First-principles data

Ra₆IrPt in R3, no. 146 by linear response in r2SCAN => electron-phonon coupling λ in r2SCAN 0.18
HfNb₁₁In₂Sb₂ in Fmm2, no. 42 by linear response in r2SCAN => electron-phonon coupling λ in r2SCAN 1.81
Ti₂Cu₂Be₁₅ in R3̄m, no. 166 by linear response in r2SCAN => electron-phonon coupling λ in r2SCAN 0.28
ScNiIn in P6̄2m, no. 189 by linear response in r2SCAN => electron-phonon coupling λ in r2SCAN 0.65
orthorhombic Mo₂C by linear response in r2SCAN => electron-phonon coupling λ in r2SCAN 0.71 [lab value: electron–phonon coupling constant 0.51 (polycrystal, by McMillan's formula, inverted McMillan formula)]
NiBe2Al4 in Cmcm by linear response in r2SCAN => electron-phonon coupling λ in r2SCAN 0.42
B2 LaMg in Pm3̄m, no. 221 by linear response in r2SCAN => electron-phonon coupling λ in r2SCAN 0.62
HfTa₃Ir₄Sn₄ in P4̄3m, no. 215 by linear response in r2SCAN => electron-phonon coupling λ in r2SCAN 0.43
Ra4Hg2SnBi in P4/mmm by linear response in r2SCAN => electron-phonon coupling λ in r2SCAN 0.46
ScPt₂Si in Cmcm, no. 63 by linear response in r2SCAN => electron-phonon coupling λ in r2SCAN 0.35
Sc₂Os₃Al in P6₃/mmc, no. 194 by linear response in r2SCAN => electron-phonon coupling λ in r2SCAN 1.04
Ti₂NbCN₂ in P6₃mc, no. 186 by linear response in r2SCAN => electron-phonon coupling λ in r2SCAN 0.85
Rb₂Na₂Se in R3̄m, no. 166 by linear response in r2SCAN => electron-phonon coupling λ in r2SCAN 0.19